Simulation summary

GGA-PBE gives Au (Fm-3m) a volume of 18.2 Å³ per atom. When it is measured, the volume is 16.88 Å³/atom (293 K, diffraction).

GGA-PBE gives HfSn3O8 (Cmmm, #65) (biaxially strained by -1.5% in the (001) plane) a volume of 12.4 Å³ per atom.

GGA-PBEsol gives PtPdSi2 (Pmn21, #31) a volume of 14.8 Å³ per atom.

GGA-PBE gives TaNbV2O10 (Pm, #6) (biaxially strained by -0.5% in the (100) plane) a volume of 16.0 Å³ per atom.